First-principles data

Formula & Symmetry & System & Theory & Remark & Result & lab value \\
\hline
NaAcPb2S4 & I4/mmm, tetragonal & - & PBEsol & - & electron band mass 0.16 m_e & - \\
Hf2NiC & Cmcm & (001) surface, 8.4 Å film & HSE06 & doubtful: it includes the strain energy of another functional's geometry & surface energy 2.64 J/m^2 & - \\
HfTiGe & I4/mmm & (001) slab, 7.4 Å thick film & HSE06 & - & computed band gap 0.00 eV & - \\
Hf$_{4}$Ir$_{3}$Zn & I4/mmm & neutral B interstitial defect (B$_{\mathrm{i}}$), supercell size: 32 atoms, reference: pure elements & r2SCAN & - & formation enthalpy -0.35 eV & - \\
CdIn2O4 & I41/amd & Ta substituting for In, 1 in 8 & MACE-MPA-0 (machine-learned potential) & - & substitution energy E$_{sub}$ -2.73 eV & - \\
PtNiSi & P4/nmm & (100) slab, 12.4 Å thick film & HSE06 & - & computed band gap 0.00 eV & bulk PtNiSi (P-62m): band gap = 0 eV (metallic, no gap) \\
SnGe$_{2}$Si$_{3}$N$_{8}$ & Pm & neutral N vacancy defect (v$_{\mathrm{N}}$) (site 6 of 8), periodic cell with 28 atoms & revTPSS & doubtful & total spin moment m$_{s}$ of the cell 0.492 Bohr magnetons; maximum site-projected spin moment 0.065 Bohr magnetons & - \\
Zr$_{6}$PtPd & Pm$\bar{3}$ & - & r2SCAN+SOC & - & mean density of states in a window of roughly ±0.4 eV centred on E$_{F}$ 1.057 states/eV per atom & - \\
Ge$_{2}$N$_{2}$O & Cmc2$_{1}$ & Pb substitutional on Ge (Pb$_{\mathrm{Ge}}$), 1 in every 12 substituted & HISS & - & computed largest energy gap near the Fermi level 4.687 eV; computed energy of the lowest unoccupied state relative to the highest occupied state 4.687 eV & - \\
RbAuS$_{2}$ & P4/mbm & - & HSE06 & - & bulk modulus 25 GPa & - \\
ScZr2Al & P4/mmm & - & HSE06 & - & mean density of states in a window of roughly ±0.4 eV centred on E$_{F}$ 0.849 states/eV per atom & - \\
Ba$_{4}$ScNb$_{3}$O$_{12}$ & Im$\bar{3}$m & neutral O vacancy defect (v$_{\mathrm{O}}$) (next to 1 Nb and 1 Sc), periodic cell with 40 atoms & r2SCAN & - & average displacement of first-nearest-neighbor atoms away from the defect site 0.023 Å; maximum host-atom displacement 0.042 Å & - \\